Simulation summary

compound	symmetry	system	theory	remark	result	measured
hafnium tin oxide (HfSnO4)	Cmmm	+2% biaxial strain in the (001) plane	DFT (LDA)	-	calculated minimum vertical band gap 2.260 eV	-
RuIr3O8	R-3	+3% biaxial strain in the (11-20) plane, other dimensions held	MACE-MPA-0 (machine-learned potential)	-	ΔE vs. the undeformed cell 31.93 meV atom⁻¹; average in-plane stress (tensile positive) 15.62 GPa	-
indium aluminum gallium antimonide (In2Al2GaSb5)	C2	-	DFT (PBE)	doubtful: the gap is so narrow that the bands may be inverted	conduction-band effective mass 0.02 m_e	-
hafnium zirconium titanium oxide (Hf2ZrTiO8)	Cmm2	-3% uniaxial strain along [100], other dimensions held	hybrid DFT (HSE06)	-	calculated band gap 4.26 eV	-
cadmium zinc mercury telluride (Cd4ZnHgTe6)	Pm	+0.75% uniaxial strain along [010]	DFT (r2SCAN)	-	conduction-band effective mass 0.07 m_e	-
lead gallium tin hydride (PbGaSnH)	P3m1	-	DFT (r2SCAN)	doubtful	DOS near EF (about ±0.2 eV) 0.155 states/eV per atom	-
copper(I) oxide	Pn-3m	-	HSE03	-	calculated band gap 1.96 eV	band gap = 2.17 eV (cuprite)
Ag2AuIn3Sn2	Pm	-	SevenNet-l3i5 (machine-learned potential)	-	wavenumber of the lowest-lying optical phonon at the Brillouin zone centre (negative if imaginary) 30.36 1/cm	-